First-principles data

Task: estimate the MEAM (force field) result for Fe$_3$Co (space group Cmmm) (uniaxial strain ε = +3% along [010]).
Answer: cell volume per atom 11.7 Å3/atom

Task: estimate the MACE-MPA-0 (machine-learned potential) result for Ga$_2$AlNP$_2$ (space group P3m1).
Answer: stiffness matrix element C44 35.71 GPa

Q: What does rev-vdW-DF2 give for ordered WSe$_{0.5}$Te$_{1.5}$ (space group P$\bar{6}$m2) (P3m1 ordering, 0% unlike pairs)?
A: The electron effective mass is 0.45 m₀.

Task: estimate the optB88-vdW result for PbGe$_3$S$_4$ (space group Pm).
Answer: E$_f$ -0.53 eV atom⁻¹

Q: What does SevenNet-0 (machine-learned potential) give for LaZrFe$_4$Si$_4$ (space group C2/m)?
A: The Hill shear modulus is 55.88 GPa and the aggregate Young's modulus Y (VRH) is 149.7 GPa.

Q: What does LDA+U give for Li2FeO3 (space group Cmc21) (-2% biaxial strain in the (100) plane)?
A: The total magnetic moment per atom is 0.00 μB/atom.

Q: What does PBE give for δ-tungsten mononitride (space group P$\bar{6}$m2) ((0001) in-plane biaxial strain of +1%)?
A: The lattice parameter along the a axis is 2.896 angstrom, the lattice parameter c is 2.891 angstrom, the D$_{calc}$ is 15.64 g cm⁻³, the ⟨d$_{NN}$⟩ is 2.210 angstrom, the smallest first-neighbour distance of tungsten is 2.210 angstrom and the distance from W to its farthest first-shell neighbor is 2.210 angstrom.
Experimentally, WN (hexagonal, WC type (Bh), P-6m2) has a = 2.893, c = 2.826 Å (possibly oxygen-containing). Experimentally, unstrained WN (hexagonal, P-6m2) has a density of 15940 kg/m³.

Task: estimate the r2SCAN result for Mg6Sb3As (space group R-3m).
Answer: calculated direct band gap 0.644 eV

Task: estimate the PBE result for a sheet of MoW3Se8.
Answer: calculated band gap E$_g$ 1.49 eV

Task: estimate the r2SCAN result for Pd$_3$As (space group I$\bar{4}$) ((001) in-plane biaxial strain of -1%).
Answer: out-of-plane strain normal to (001) 1.504 %

Q: What does LDA give for WBiI (space group P-6m2)?
A: The density of electronic states g(E) within roughly 0.2 eV on either side of the Fermi level is 0.971 states/eV per atom.

Q: What does PET-OMat-S (machine-learned potential) give for HfO2 (space group P42/nmc) (remark: without LO-TO splitting)?
A: The ω$_{max}$(Γ) is 658 1/cm.
When HfO2 (P21/c) is measured, the highest zone-centre phonon is 773 cm⁻¹ (Raman scattering).

Q: What does PBEsol give for CoAuCu2Sn4 (space group P3m1)?
A: The E$_f$ is -0.02 eV atom⁻¹.

Task: estimate the PBEsol result for Cd$_3$ZnTe$_2$Se$_2$ (space group Pm) ((001) in-plane biaxial strain of -1.5%).
Answer: lattice parameter along the a axis 7.013 angstrom, b-axis lattice constant 4.287 angstrom, lattice parameter c 7.687 angstrom, D$_{calc}$ 5.861 g cm⁻³, ⟨d$_{NN}$⟩ 2.573 angstrom and smallest first-neighbour distance of selenium 2.432 angstrom

Task: estimate the HSE06+D3(BJ) result for beta-trisilicon tetranitride.
Answer: calculated band gap E$_g$ 5.69 eV
As measured, Si3N4 (amorphous) has a band gap of 5.0 eV (298 K).

Q: What does PBEsol give for ordered Sc$_{0.5}$Ga$_{0.5}$N (space group R$\bar{3}$m) (lattice fixed to that of ScAlN$_2$)?
A: The calculated direct band gap is 2.785 eV.

Task: estimate the LAK result for antiperovskite Sc$_3$InB (space group Pm$\bar{3}$m) (at p = 6 GPa).
Answer: density of electronic states g(E) within roughly 0.2 eV on either side of the Fermi level 0.827 states/eV per atom

Task: estimate the PBEsol result for PbSiGe2 (space group R3m) (+2.4% uniaxial strain along [0001]).
Answer: cell volume per atom 26.6 Å3/atom

Q: What does GW (G0W0 from PBE) give for GeSnO$_3$ (space group Amm2)?
A: The calculated direct band gap is 3.339 eV.

Q: What does Stillinger-Weber (force field) give for 4H-zinc monosulfide (initial structure: P63mc, variant 2)?
A: The cell volume per atom is 19.7 Å3/atom.
Experimentally, ZnS (P63mc) has a volume of 19.81 Å³/atom (4-layer polytype, diffraction).

Q: What does PET-MAD-S 1.6 (machine-learned potential) give for HfZrNb$_2$Si$_4$ (space group Pmmm)?
A: The lowest Γ-point phonon frequency excluding acoustic modes (imaginary reported as negative) is -115.0 1/cm.

Task: estimate the EAM (force field) result for CoNi$_2$Cu (space group P2/m).
Answer: lowest Γ-point phonon frequency excluding acoustic modes (imaginary reported as negative) 132.3 1/cm

Task: estimate the PBEsol result for MgCuO₂ (space group P-6m2).
Answer: density of electronic states g(E) within roughly 0.2 eV on either side of the Fermi level 0.449 states/eV per atom and average v$_F$ 2.953 10⁵ m/s

Q: What does PBEsol give for WMo$_2$Si$_6$ (space group C222) ((010) in-plane biaxial strain of +1.5%)?
A: The E(ε) − E(0) is 9.308 meV atom⁻¹ and the average in-plane stress (σ$_{xx}$ + σ$_{yy}$)/2 (tensile > 0) is 7.434 GPa.